Calculated properties

With PBEsol, we obtain for Ag1 Cl6 Cs2 Y1 (P4/mmm) (remark: without LO-TO splitting) a highest zone-center phonon of 286 cm⁻¹.
With LDA, we obtain for K2 Nb1 O6 Ta1 (P4/mmm) ([100] axis strained uniaxially by +3%) (remark: without LO-TO splitting) a highest zone-center phonon of 861 cm⁻¹.
Calculations on GaAlNP (Pmc21) with PET-OMat-S (machine-learned potential) (remark: without LO-TO splitting) yield a highest zone-center phonon of 543 cm⁻¹.
Calculations on In3 O6 Sc1 (P3̄m1) with PBE (remark: without LO-TO splitting) yield a highest zone-center phonon of 593 cm⁻¹.
With PBEsol, we obtain for Al1 Ga1 In1 P3 (Imm2) (remark: without LO-TO splitting) a highest zone-center phonon of 426 cm⁻¹.
Experiment gives LiCoO2 (R-3m) a highest zone-centre phonon of 595 cm⁻¹ (rhombohedral layered, Raman spectroscopy). Calculations on layered LiCoO2 (R-3m) with BLYP (remark: without LO-TO splitting) yield a highest zone-center phonon of 553 cm⁻¹.
With PBE, we obtain for a sheet of GaS (+0.8% uniaxial strain in its plane, at right angles to a shortest lattice vector) (remark: without LO-TO splitting) a highest zone-center phonon of 346 cm⁻¹.
Calculations on Nb4 S15 Ta2 (Cm) with SevenNet-l3i5 (machine-learned potential) (remark: without LO-TO splitting) yield a highest zone-center phonon of 477 cm⁻¹.
With r2SCAN, we obtain for B2 CoGa (Pm-3m) (-1.5% biaxial strain in the (001) plane) (remark: doubtful: differences from other cells or methods may come from unequal k-meshes, smearings or other settings; without LO-TO splitting) a highest zone-center phonon of 256 cm⁻¹.
With LDA, we obtain for Mo1 S2 Te2 W1 (P6̄m2) (+1.6% biaxial strain parallel to (0001)) (remark: without LO-TO splitting) a highest zone-center phonon of 424 cm⁻¹.
Calculations on RuFeS4 (P2/m) with SevenNet-l3i5 (machine-learned potential) (remark: without LO-TO splitting) yield a highest zone-center phonon of 433 cm⁻¹.
With GFN1-xTB (tight binding), we obtain for Mo1 Nb1 S8 W2 (P3m1) (remark: without LO-TO splitting) a highest zone-center phonon of 444 cm⁻¹.
Calculations on Bi2 Ca1 O6 (P4₂/mnm) with MACE-MPA-0 (machine-learned potential) (remark: without LO-TO splitting) yield a highest zone-center phonon of 612 cm⁻¹.
Calculations on zinc-blende Sn₀.₅Si₀.₅ (-1.5% biaxial strain parallel to (111)) with PET-MAD-S 1.6+D3(BJ) (machine-learned potential) (remark: without LO-TO splitting) yield a highest zone-center phonon of 352 cm⁻¹.
With LDA, we obtain for a two-dimensional (2D) nanosheet of S2 W1 (+1.5% in-plane biaxial strain) (remark: without LO-TO splitting) a highest zone-center phonon of 436 cm⁻¹.
Calculations on ordered Hf₀.₅Zr₀.₅O₂ (Pmmn) (-2% biaxial strain parallel to (001)) with PBEsol (remark: without LO-TO splitting) yield a highest zone-center phonon of 706 cm⁻¹.
With PBEsol, we obtain for a two-dimensional (2D) nanosheet of Cl1 N1 Zr1 (+2.4% in-plane biaxial strain) (remark: without LO-TO splitting) a highest zone-center phonon of 601 cm⁻¹.
Experiment gives Si (diamond, Fd-3m) a highest zone-centre phonon of 521 cm⁻¹ (Raman scattering). Calculations on Si (C2/m) with PBEsol (remark: without LO-TO splitting) yield a highest zone-center phonon of 532 cm⁻¹.
With PET-OMat-S (machine-learned potential), we obtain for L12 ZrIr₃ (remark: without LO-TO splitting) a highest zone-center phonon of 199 cm⁻¹.
With PBE, we obtain for Al1 Bi2 O6 Sc1 (R3) (remark: without LO-TO splitting) a highest zone-center phonon of 575 cm⁻¹.
When unstrained HfO2 (monoclinic, P21/c) is measured, the highest zone-centre phonon is 774 cm⁻¹ (highest Raman-active mode, Raman spectroscopy). With PET-OMAD-S (machine-learned potential), we obtain for tetragonal HfO₂ ([100] axis strained uniaxially by -1.5%) (remark: without LO-TO splitting) a highest zone-center phonon of 665 cm⁻¹.
With MACE-MPA-0 (machine-learned potential), we obtain for Ca1 Ge2 Hf1 Mg1 (Cmmm) (remark: without LO-TO splitting) a highest zone-center phonon of 238 cm⁻¹.
With PET-OMAD-S (machine-learned potential), we obtain for MgSnN2 (R3m) (at 10 GPa) (remark: without LO-TO splitting) a highest zone-center phonon of 704 cm⁻¹.
Calculations on Fe3 O6 Sc1 (R3) with CHGNet 0.3.0 (machine-learned potential) (remark: without LO-TO splitting) yield a highest zone-center phonon of 568 cm⁻¹.
With CHGNet 0.3.0 (machine-learned potential), we obtain for Ge1 Si5 (Imm2) (+3% strain along [001], no Poisson relaxation) (remark: without LO-TO splitting) a highest zone-center phonon of 333 cm⁻¹.
Calculations on Li2 Se2 V1 (P4̄m2) with PET-OMat-S (machine-learned potential) (remark: without LO-TO splitting) yield a highest zone-center phonon of 366 cm⁻¹.
Experiment gives unstrained NiS (R3m) a highest zone-centre phonon of 370 cm⁻¹ (Raman). Calculations on hexagonal NiS (-1% biaxial strain parallel to (0001)) with PBEsol (remark: without LO-TO splitting) yield a highest zone-center phonon of 295 cm⁻¹.
With PET-OMAD-S (machine-learned potential), we obtain for ordered Cd₀.₅Hg₀.₅Se (P3m1) (remark: without LO-TO splitting) a highest zone-center phonon of 180 cm⁻¹.
Calculations on Ba1 Ca1 Hf2 O6 (P4/mmm) with PBEsol (remark: without LO-TO splitting) yield a highest zone-center phonon of 817 cm⁻¹.
Experimentally, unstrained TiO2 (anatase, I41/amd) has a highest zone-centre phonon of 639 cm⁻¹ (powder, Raman). With PBEsol, we obtain for anatase TiO2 (I41/amd) (-2% biaxial strain in the (001) plane) (remark: without LO-TO splitting) a highest zone-center phonon of 668 cm⁻¹.
Calculations on Al3 Cu1 (Pm3̄m) with PET-MAD-S 1.6 (machine-learned potential) (remark: without LO-TO splitting) yield a highest zone-center phonon of 364 cm⁻¹.
Calculations on ordered W₀.₅Mo₀.₅S₂ (P6̄m2) ([112̄0] axis strained uniaxially by +1.2%) with PBE+D3(BJ) (remark: without LO-TO splitting) yield a highest zone-center phonon of 465 cm⁻¹.